[r2SCAN] In6AlP3As4 [Cm], neutral vacancy on the phosphorus sublattice (site 2 of 3), 42-atom supercell: average outward displacement of the defect's nearest neighbors = 0.246 Å, greatest distance moved by any host atom = 0.307 Å
[HISS] AgBi2Se3Cl(010) surface [P21/m], film thickness 10.2 Å: electron affinity χ = 3.92 eV
[r2SCAN] FePt3Cu2 [Cmmm]: lowest zone-center optical phonon frequency (negative if imaginary) = 78.18 1/cm
[MS-PBEl] kotulskite (PdTe) [P63/mmc], Ru substituting for Pd, 1 in 16 (remark: doubtful: it includes the strain energy of another functional's geometry): substitutional energy = 0.84 eV
[vdW-DF3-opt1] SrCaHgP2 [Cmc21] (remark: doubtful: it includes the strain energy of another functional's geometry): ΔH_f = -0.94 eV atom⁻¹
[HSE03] CdHgSTe [P3m1], neutral vacancy on the sulfur sublattice (site 2 of 3), 36-atom supercell: calculated HOMO-LUMO gap = 0.000 eV
[r2SCAN] CdHg3S2Te2(11-20) surface [R3m], film thickness 10.9 Å: calculated minimum vertical band gap = 0.821 eV
[TPSSh] Ga4PAs3 [P3m1], neutral phosphorus-on-arsenic antisite defect (site 2 of 6), 48-atom supercell: calculated width of the largest electronic gap close to E_F = 1.310 eV, calculated HOMO-LUMO gap = 1.310 eV [observed: Ga4PAs3 (alloy, F-43m): band gap 1.72 eV (film, photoluminescence)]
[PBEsol] Sn4Se3S2 [Cm]: DOS within ~0.4 eV of E_F = 0.418 states/eV per atom, ΔH_mix relative to Sn4S5 (I4/m) and Sn4Se5 (I4/m) = 5.385 meV per atom
[HSE06] pyrite-type PdN2, substitutional hafnium on the palladium site, 1/8 substitution: calculated HOMO-LUMO gap = 0.000 eV
[PBEsol] Sc5Co2As [Fmmm], Pb substituting for As, 1 in 4: DOS within ~0.4 eV of E_F = 1.024 states/eV per atom
[HSE06] Ba2CaAl2P4 [C2/m], Sr substituting for Ba, 12.5% Sr: calculated width of the largest electronic gap close to E_F = 1.053 eV, calculated HOMO-LUMO gap = 1.053 eV
[LDA] BaCuAs(001) surface [P213], film thickness 13.2 Å (remark: doubtful: it includes the strain energy of another functional's geometry): E_surf = 0.76 J/m2
[r2SCAN] HfSn3S8 [R-3m]: volumetric mass density = 4.643 g cm⁻³, mean nearest-neighbor separation = 2.567 Å, a-axis length = 7.381 Å, c-axis length = 17.99 Å, mean separation ⟨d⟩ between tin and its 6 closest neighbors = 2.577 Å, mean separation ⟨d⟩ between hafnium and its 6 closest neighbors = 2.564 Å
[rVV10] HfSe2 [R-3m], ultrathin sheet, 1L: ΔH_f = -1.18 eV atom⁻¹
[PBEsol+DMFT] Co2B [I4/mcm], (100) surface, 9.8 Å film: highest long-lived on-site d-electron moment in the paramagnetic (PM) phase = 1.031 Bohr magnetons, max. d-shell μ_inst = 1.636 Bohr magnetons, m*/m_band = 2.236
[HISS] HfNbCSn, slab cut parallel to the (10-10) plane, roughly 8 angstroms thick: DOS within ~0.2 eV of E_F = 0.477 states/eV per atom
[PBEsol] Cd6S5Se [C2], neutral vacancy on the sulfur sublattice (site 2 of 3), 36-site supercell, all Δμ = 0 relative to the elemental phases (remark: doubtful: it relaxed to a cell whose proportions differ from the given one's by over 8%): formation energy = 2.66 eV
[MS2] Mg14NbCu [P-6m2], neutral H interstitial, 48-atom cell: DOS within ~0.4 eV of E_F = 0.456 states/eV per atom
[HSE06] Cd2Al8As7PS2 [Pm]: absorption edge at α = 10 μm⁻¹ = 3.604 eV, reflectance (589 nm) = 24.04 %, refractive index at 589 nm = 2.924, extinction coefficient at 589 nm = 0.000, refractive index at 193 nm = 1.928, extinction coefficient at 193 nm = 2.626
[MS0] RbAuSeS2 [C2/c], (110) surface, 10.9 Å film: IP = 5.49 eV
[BEEF-vdW] GaSb-I, substitutional copper on the gallium site, 1/16 substitution (remark: doubtful): substitutional energy = 0.73 eV
[optPBE-vdW] ZrTi2SnSe8 [P2/m]: ΔH_f = -0.96 eV atom⁻¹
[PBEsol] WMoPt4(110) surface [P4/mmm], film thickness 7.8 Å: work function φ = 5.10 eV